Calculated properties

Compound	Symmetry	System	experimental value	Functional	Remark	Result
Ag2CuSi	P4/mmm	-	-	PBEsol+SOC	doubtful: it includes the strain energy of another functional's geometry	ΔE_f 0.2 eV atom⁻¹
Sr2Ge	Fm-3m	-1.5% uniaxial strain along [111]	unstrained Sr2Ge (Pnma): volume 33.67 Å³/atom (diffraction)	LDA	-	average volume per atom 35 Å³ per atom
Ta2Ti3C2N3	P-6m2	-	-	HSE	-	average DOS within approximately ±0.2 eV of the Fermi level 0.195 states/eV per atom; near-E_F spin polarization -23.09 %; highest spin moment of any atom 0.631 Bohr magnetons
BaGa3Mg	I4mm	-	-	HISS	-	theoretical VBM–CBM gap 0.0 eV
In2Ga2AsP2Sb	P2	at 1 GPa	-	PBEsol+D3	-	average volume per atom 25 Å³ per atom
W2O2I7Br	P1	-	-	BEEF-vdW	-	average volume per atom 35 Å³ per atom
NiAs-type AlAs	P63/mmc	-1.2% biaxial strain in the (0001) plane	-	r²SCAN	-	average DOS within approximately ±0.2 eV of the Fermi level 0.182 states/eV per atom; mean magnitude of the group velocity on the Fermi surface 6.419 10⁵ m/s; E_strain 2.585 meV atom⁻¹; avg. in-plane stress (+ = tension) -1.871 GPa
LaAgIn5	P4/mmm	-	-	HSE	-	ΔE_f -0.3 eV atom⁻¹
PbNbO3	Pm-3m	-	-	GGA-PBEsol	-	average DOS within approximately ±0.2 eV of the Fermi level 0.398 states/eV per atom; Hill-averaged shear modulus G_H 33.80 GPa; VRH Young's modulus 95.87 GPa; elastic stiffness coefficient c11 347.6 GPa; elastic stiffness coefficient c12 119.5 GPa; elastic stiffness coefficient c44 10.12 GPa
MgPb2Sn2Se5	R3m	on the lattice of MgCd2Sn2Se5	-	optB86b-vdW	-	average DOS within approximately ±0.2 eV of the Fermi level 0.030 states/eV per atom
ZnGa2GeO6	P-3m1	-	-	rVV10	-	lowest optical phonon frequency at Γ (imaginary shown as negative) 44.37 cm^-1
CsScO2	P63/mmc	-	-	WC	-	hole effective mass (harmonic mean over directions) 0.999 m_0
YZrZnCd	I4/mmm	-	-	GGA-PBEsol	-	longitudinal acoustic velocity (polycrystalline average) 4.238 km/s; isotropic aggregate V_S 2.099 km/s; Debye temperature from elastic wave velocities 252.8 K
TaMoVCrC2	P4mm	+2% uniaxial strain along [110]	-	HSE	-	theoretical VBM–CBM gap 0.0 eV
LiCa2SbO	P4/mmm	-	-	r2SCAN+D3(BJ)	-	theoretical VBM–CBM gap 0.7 eV
Pb3SnS4	C2/m	-1.5% biaxial strain in the (001) plane	-	SevenNet-l3i5 (machine-learned potential)	-	average volume per atom 26 Å³ per atom
NaRbSe	P4/nmm	-	-	LDA	-	m_e* 0.23 m_0
W2NbIr	P42/mmc	-	-	GGA-PBEsol	-	average DOS within approximately ±0.2 eV of the Fermi level 1.111 states/eV per atom; Hill-averaged shear modulus G_H 129.8 GPa; VRH Young's modulus 340.6 GPa; elastic stiffness coefficient c11 584.5 GPa; elastic stiffness coefficient c12 166.5 GPa; elastic stiffness coefficient c13 168.5 GPa
KAsTe2	R3m	-	-	LDA	-	average volume per atom 30 Å³ per atom
InAl5AsSb5	P3m1	+3% biaxial strain in the (11-20) plane	-	TM	-	theoretical VBM–CBM gap 0.4 eV
TlPF6	R-3m	-0.8% biaxial strain in the (0001) plane	-	TASK	-	theoretical VBM–CBM gap 8.7 eV
PbSi5	C2/m	+2.4% biaxial strain in the (001) plane	-	LDA	-	average volume per atom 23 Å³ per atom
RuIr5	Cmmm	-	-	r²SCAN	-	average DOS within approximately ±0.2 eV of the Fermi level 0.833 states/eV per atom
Sr2CdO3	Imm2	-	-	r²SCAN	-	m_e* 0.34 m_0